Bi₂InAg in Immm, #71; PET-OMAD-S (machine-learned potential) (remark: without LO-TO splitting); highest zone-center phonon frequency: 141 cm⁻¹
BaAu3Ga4 in P4/mmm; PET-OMat-S (machine-learned potential) (remark: without LO-TO splitting); highest zone-center phonon frequency: 160 cm⁻¹
SbAl₃N₄ in P4̄3m, #215; MACE-MPA-0 (machine-learned potential) (remark: without LO-TO splitting); highest zone-center phonon frequency: 485 cm⁻¹
ordered InP₀.₈₇₅As₀.₁₂₅ in R3, #146; MACE-MPA-0 (machine-learned potential) (remark: without LO-TO splitting); highest zone-center phonon frequency: 294 cm⁻¹
GdGa2AlO6 in Cm; MACE-MPA-0 (machine-learned potential) (remark: without LO-TO splitting); highest zone-center phonon frequency: 681 cm⁻¹
R8 silicon in R3̄, #148; RPBE (remark: without LO-TO splitting); highest zone-center phonon frequency: 467 cm⁻¹ [experimental value: Si (diamond cubic, Fd-3m): highest zone-centre phonon 520 cm⁻¹ (single crystal, micro-Raman)]
ordered GaSe₀.₅S₀.₅, two-dimensional structure, both in-plane lattice constants changed by -2%; PET-OMat-S (machine-learned potential) (remark: without LO-TO splitting); highest zone-center phonon frequency: 334 cm⁻¹
GaCuF₂Cl₂ in P4mm, #99; LDA (remark: doubtful; without LO-TO splitting); highest zone-center phonon frequency: 609 cm⁻¹
ordered Sn₀.₂₅Si₀.₇₅O₂ in P3, #143; rigid-ion Morse (force field) (remark: without LO-TO splitting); highest zone-center phonon frequency: 1082 cm⁻¹
TaSi in P63/mmc, at 4.5 GPa; optB88-vdW (remark: without LO-TO splitting); highest zone-center phonon frequency: 462 cm⁻¹
Hg₃STe₂ in P3m1, #156, +0.75% uniaxial strain parallel to [0001]; PBEsol (remark: without LO-TO splitting); highest zone-center phonon frequency: 231 cm⁻¹
Cr₃LiO₈ in Pnnm, #58; PET-OMat-S (machine-learned potential) (remark: not the ground state; without LO-TO splitting); highest zone-center phonon frequency: 1030 cm⁻¹
GeZrO₄ in R3̄m, #166; MACE-MPA-0+D3(BJ) (machine-learned potential) (remark: doubtful: it relaxed to a cell whose proportions differ from the given one's by over 8%; without LO-TO splitting); highest zone-center phonon frequency: 571 cm⁻¹ [experimental value: GeZrO4 (I41/a): highest zone-centre phonon 802 cm⁻¹ (powder, Raman spectroscopy)]
CdMgHF₃ in Cmcm, #63; SevenNet-0 (machine-learned potential) (remark: without LO-TO splitting); highest zone-center phonon frequency: 1517 cm⁻¹
IrRu in P6̄m2, #187, -2.4% biaxial strain parallel to (0001); CHGNet 0.3.0 (machine-learned potential) (remark: without LO-TO splitting); highest zone-center phonon frequency: 160 cm⁻¹
ordered GaP₀.₆As₀.₄ in R3m, #160; PBE (remark: without LO-TO splitting); highest zone-center phonon frequency: 362 cm⁻¹
PbGeSTe in Pmmn; PET-OMAD-S (machine-learned potential) (remark: without LO-TO splitting); highest zone-center phonon frequency: 172 cm⁻¹
PbMg in Pmma, #51, +1.5% biaxial strain parallel to (001); PBEsol (remark: without LO-TO splitting); highest zone-center phonon frequency: 170 cm⁻¹
molybdenum diselenide in R3m, #160, cell parameters taken from MoS₂; rev-vdW-DF2 (remark: without LO-TO splitting); highest zone-center phonon frequency: 358 cm⁻¹ [experimental value: MoSe2 (bilayer, P63/mmc): highest zone-centre phonon 354 cm⁻¹ (few layers, 2 layers, 4 K, near-resonant Raman)]
RuPdSi in P6̄2m, #189; PET-OMat-S (machine-learned potential) (remark: without LO-TO splitting); highest zone-center phonon frequency: 392 cm⁻¹
YAgCs₂I₆ in P4/mmm, #123; PET-OMAD-S (machine-learned potential) (remark: without LO-TO splitting); highest zone-center phonon frequency: 171 cm⁻¹
B8 aluminum arsenide; PBE+D3(BJ) (remark: without LO-TO splitting); highest zone-center phonon frequency: 395 cm⁻¹ [experimental value: AlAs (zinc blende, F-43m): highest zone-centre phonon 363 cm⁻¹ (Raman)]
CrLi₂F₆ in P4₂/mnm, #136; MACE-MPA-0 (machine-learned potential) (remark: without LO-TO splitting); highest zone-center phonon frequency: 597 cm⁻¹
AgNa₃O in Pm3̄m, #221, -1.6% biaxial strain parallel to (001); MACE-MPA-0 (machine-learned potential) (remark: without LO-TO splitting); highest zone-center phonon frequency: 312 cm⁻¹
AlAgCoTi in P4mm, #99, -2.4% biaxial strain parallel to (001); MACE-MPA-0 (machine-learned potential) (remark: without LO-TO splitting); highest zone-center phonon frequency: 292 cm⁻¹
hcp gold in P6₃/mmc, #194; PBE (remark: without LO-TO splitting); highest zone-center phonon frequency: 129 cm⁻¹
LaYAl2O6 in P4/mmm; LDA (remark: without LO-TO splitting); highest zone-center phonon frequency: 819 cm⁻¹
CuTi in Pmma, #51; PBE (remark: without LO-TO splitting); highest zone-center phonon frequency: 264 cm⁻¹
ordered In₀.₅Ga₀.₅Te in R3m, #160; PBE+D3(BJ) (remark: without LO-TO splitting); highest zone-center phonon frequency: 241 cm⁻¹
chalcopyrite CuGaSe2 in I-42d, +1.6% biaxial strain in the (001) plane, other dimensions held; PET-OMAD-S (machine-learned potential) (remark: without LO-TO splitting); highest zone-center phonon frequency: 226 cm⁻¹ [experimental value: unstrained CuGaSe2 (I-42d): highest zone-centre phonon 257 cm⁻¹ (polarised infrared reflectivity)]
rock-salt NaCl in Fm-3m; PBE (remark: without LO-TO splitting); highest zone-center phonon frequency: 153 cm⁻¹ [experimental value: NaCl (Fm-3m): highest zone-centre phonon 164 cm⁻¹ (film, far-infrared transmission)]
MoSTe in R3m, -3% biaxial strain in the (0001) plane; PET-OMAD-S+D3(BJ) (machine-learned potential) (remark: without LO-TO splitting); highest zone-center phonon frequency: 428 cm⁻¹